DFT results

Q: What does N12 give for the (100) surface of Sc4RuCo (space group I422) (6.3 Å film) (remark: doubtful: it includes the strain energy of another functional's geometry)?
A: The E$_{surf}$ is 1.44 J/m².

Q: What does r2SCAN meta-GGA give for Hg replacing In in intermetallic Pd$_{2}$ZnIn (space group P4/mmm) (1 of 8 replaced)?
A: The DOS near E$_{F}$ (about ±0.4 eV) is 0.360 states/eV per atom.

Q: What does TM give for intermetallic WNi$_{3}$(0001) surface (space group P6$_{3}$/mmc) (thickness t = 8.4 Å)?
A: The work function Φ is 5.22 eV.

Task: estimate the r2SCAN meta-GGA result for the manganese copper iron germanide MnCuFeGe$_{3}$ (space group Imma).
Answer: formation energy per atom 0.06 eV per atom

Task: estimate the r2SCAN meta-GGA result for a neutral interstitial O atom in intermetallic Pd$_{3}$Cu$_{5}$ (space group Cmmm) (32-atom simulation cell).
Answer: DOS near E$_{F}$ (about ±0.4 eV) 0.460 states/eV per atom

Q: What does r2SCAN meta-GGA give for intermetallic YbHgSn(11-20) surface (space group P6$_{3}$mc) (thickness t = 7.2 Å) (remark: doubtful)?
A: The work function Φ is 4.15 eV.

Task: estimate the SOGGA result for the hafnium zirconium titanium oxide HfZr$_{2}$TiO$_{8}$ (space group Imm2).
Answer: theoretical minimum direct band gap 2.643 eV

Task: estimate the r2SCAN meta-GGA result for the (100) surface of HfGeSi2O8 (space group Cmm2) (9.2 Å film).
Answer: IP 7.33 eV

Q: What does PET-OMAD-S (machine-learned potential) give for intermetallic Ca$_{3}$Ag$_{2}$Al$_{7}$ (space group R-3m)?
A: The average volume per atom is 19.8 Å3/atom.
As measured, it has a volume of 20.31 Å³/atom (diffraction).

Task: estimate the r2SCAN meta-GGA result for BaSiF$_{6}$(11-20) surface (space group R-3m) (thickness t = 3.6 Å).
Answer: IP 8.80 eV

Task: estimate the PET-MAD-S 1.6 (machine-learned potential) result for a neutral vacancy on the Te sublattice (site 1 of 2) in Pb$_{7}$Se$_{4}$Te$_{3}$ (space group Immm) (28-atom cell, chemical potentials of the pure elements).
Answer: defect formation enthalpy ΔH$_{f}$ 2.32 eV

Task: estimate the DFT (PBEsol) result for the (001) face of rubidium potassium iodide Rb$_{4}$KI$_{5}$ (space group I4/mmm) (thickness t = 18.1 Å).
Answer: IP 5.64 eV

Q: What does DFT (PBEsol) give for Ag2CdSiTe4 (space group I-42m)?
A: The compression modulus is 47 GPa.

Q: What does r2SCAN+rVV10 give for a neutral vacancy on the Zn sublattice (site 1 of 3) in intermetallic SrMg$_{2}$Zn$_{9}$ (space group C2/m) (36-atom simulation cell)?
A: The DOS near E$_{F}$ (about ±0.4 eV) is 0.250 states/eV per atom.

Task: estimate the PET-OMAD-S (machine-learned potential) result for intermetallic Mo$_{6}$Ag(010) surface (space group Fmmm) (thickness t = 10.9 Å).
Answer: E$_{surf}$ 2.58 J/m²

Task: estimate the r2SCAN+D3(BJ) result for AgGeSeS$_{2}$ (space group C2/m).
Answer: DOS near E$_{F}$ (about ±0.2 eV) 0.591 states/eV per atom

Task: estimate the DFT (PBEsol) result for UAsS(100) surface (space group I4/mmm) (thickness t = 3.8 Å).
Answer: net magnetization 0.67 μB per atom

Q: What does r2SCAN meta-GGA give for intermetallic Ca$_{2}$HgSn(110) surface (space group Fm-3m) (thickness t = 16.0 Å)?
A: The IP is 3.22 eV.

Task: estimate the r2SCAN meta-GGA result for intermetallic Cu$_{2}$Rh$_{2}$Al$_{7}$ (space group C2/m).
Answer: density ρ 5.604 g/cc, mean distance to the closest neighbouring atom 2.461 angstrom, length of lattice vector a 6.110 angstrom, lattice parameter b 7.659 angstrom, unit-cell edge length c 6.759 angstrom and lattice parameter β (conventional cell) 102.1 degrees

Q: What does sX-LDA give for AcAt$_{3}$(0001) surface (space group P6$_{3}$/m) (thickness t = 7.4 Å) (remark: doubtful: it includes the strain energy of another functional's geometry)?
A: The E$_{surf}$ is 0.38 J/m².

Task: estimate the MACE-MPA-0+D3(BJ) (machine-learned potential) result for Bi$_{2}$ZnMg$_{3}$Sb$_{2}$N$_{8}$ (space group P1) (remark: doubtful: it relaxed to a cell whose proportions differ from the given one's by over 8%).
Answer: VRH shear modulus G 36.14 GPa, E$_{VRH}$ 98.51 GPa, highest Gamma-point phonon wavenumber of the calculated cell 596.0 cm^-1, E$_{mix}$ (ref. Mg$_{2}$BiSbN$_{4}$ and Zn$_{2}$BiSbN$_{4}$, both Pmn21) -0.396 meV/atom, VRH Poisson's ratio 0.363 and longitudinal wave speed c$_{L}$ in a polycrystal 5.146 km/s

Q: What does r2SCAN+rVV10 give for a neutral vacancy on the Fe sublattice in intermetallic Be$_{12}$Fe (space group I4/mmm) (52-atom simulation cell)?
A: The DOS near E$_{F}$ (about ±0.4 eV) is 0.169 states/eV per atom.

Q: What does WC give for a neutral interstitial H atom in intermetallic ZrIn$_{6}$ (space group Fm-3m) (In-rich environment, 28 atoms per supercell) (remark: doubtful: it includes the strain energy of another functional's geometry)?
A: The defect formation enthalpy ΔH$_{f}$ is 0.35 eV.

Q: What does r2SCAN meta-GGA give for Ni replacing Hg in cinnabar-type HgO (1 of 12 replaced) (remark: doubtful: it includes the strain energy of another functional's geometry)?
A: The substitutional energy is -0.42 eV.